First-principles data

Task: estimate the DFT (LDA) result for ZrTiI4 (space group Cm) (remark: doubtful: the gap is so narrow that the bands may be crossed or inverted).
Answer: computed minimum direct energy gap 0.204 eV

Task: estimate the LAK result for a (0 0 1) slab of K2TlBr3 (space group Immm) (13.9 Å film).
Answer: computed minimum direct energy gap 4.112 eV

Q: What does HSEsol give for a (0 1 0) slab of Ag2ClBr (space group Fmm2) (5.9 Å film)?
A: The computed minimum direct energy gap is 3.266 eV.

Task: estimate the HISS result for a (11-20) slab of MgZn2P2 (space group P-3m1) (3.9 Å film).
Answer: computed minimum direct energy gap 2.469 eV

Task: estimate the HSEsol+SOC result for a (1 0 0) slab of Cs2GeF2Cl4 (space group I4/mmm) (14.0 Å film).
Answer: computed minimum direct energy gap 4.659 eV

As measured, bulk Cu2HgGeS4 (high-temperature orthorhombic, Pmn21) has a band gap of 1.6 eV.
Q: What does HSE12 give for a (1 0 0) slab of stannite-type Cu2HgGeS4 (10.9 Å film)?
A: The computed minimum direct energy gap is 0.280 eV.

Task: estimate the r2SCAN+rVV10 result for a (1 0 0) slab of Pb3SnSe4 (space group I4/mmm) (12.1 Å film).
Answer: computed minimum direct energy gap 0.971 eV

Q: What does hybrid DFT (HSE06) give for a (0 1 0) slab of Hg5SeTe4 (space group Cm) (9.1 Å film) (remark: doubtful: the cells may differ in a second way, such as a distortion that only some of them made, so their differences needn't come from the stated change)?
A: The computed minimum direct energy gap is 1.306 eV.

Q: What does hybrid DFT (HSE06) give for NaBeSb (space group P63/mmc)?
A: The computed minimum direct energy gap is 2.117 eV.

Q: What does HSE12s+SOC give for a (1 0 0) slab of Sr5Se4Te (space group I4/m) (14.9 Å film)?
A: The computed minimum direct energy gap is 2.859 eV.

Q: What does HSE06+D3 give for an isolated sheet of ZrSnS3Se (space group Pmn21) (5 layers)?
A: The computed minimum direct energy gap is 1.404 eV.

Q: What does HISS+SOC give for the (001) surface of Na4UO5 (space group I4/m) (9.2 Å film)?
A: The computed minimum direct energy gap is 4.288 eV.

Q: What does DFT (LDA) give for CsBr2 (space group I4/mmm)?
A: The computed minimum direct energy gap is 2.328 eV.

Q: What does hybrid DFT (HSE06) give for a (0 1 0) slab of MgBeSe2 (space group Cm) (5.8 Å film)?
A: The computed minimum direct energy gap is 3.330 eV.

When MgZnO2 (alloy, P63mc) is measured, the band gap is 4.5 eV (film).
Task: estimate the HISS result for a (1 0 0) slab of MgZnO2 (space group P-4m2) (11.3 Å film).
Answer: computed minimum direct energy gap 4.402 eV

Q: What does HISS give for the (001) surface of CaGeO3 perovskite (space group Pnma) (10.5 Å film)?
A: The computed minimum direct energy gap is 4.103 eV.

As measured, bulk Ga0.5In0.5Sb (alloy, F-43m) has a band gap of 0.43 eV.
Task: estimate the hybrid DFT (HSE06) result for a (1 1 0) slab of InGaSb2 (space group Pmc21) (15.4 Å film).
Answer: computed minimum direct energy gap 1.021 eV

Q: What does r2SCAN+D3(BJ)-ATM give for an isolated sheet of GeSbTe3 (space group R-3) (1 layer)?
A: The computed minimum direct energy gap is 1.414 eV.

Task: estimate the HSE12s+SOC result for the (100) surface of Cu2HfS3 (space group P21/m) (12.1 Å film).
Answer: computed minimum direct energy gap 1.588 eV

Q: What does r2SCAN+SOC give for a (1 0 1) slab of Ca3W2N6 (space group I4/mmm) (11.4 Å film)?
A: The computed minimum direct energy gap is 0.794 eV.

Task: estimate the hybrid DFT (HSE06) result for the (101) surface of ScAgTe2 (space group P-421m) (15.1 Å film).
Answer: computed minimum direct energy gap 1.363 eV

Task: estimate the HISS result for NaO (space group Immm).
Answer: computed minimum direct energy gap 5.248 eV

Q: What does hybrid DFT (HSE06) give for the (010) surface of K2AuAgO4 (space group Amm2) (4.3 Å film)?
A: The computed minimum direct energy gap is 3.092 eV.

Task: estimate the HISS result for a sheet of TiSnS3Se (space group Cm) (2 layers).
Answer: computed minimum direct energy gap 1.617 eV